NaLiY2F8 (Cmcm): theory against experiment

Volume. Calculations give 12.64 Å³/atom with r2SCAN meta-GGA and 12.48 Å³/atom with r2SCAN+rVV10. Measurements give 12.46 Å³/atom (293 K, diffraction).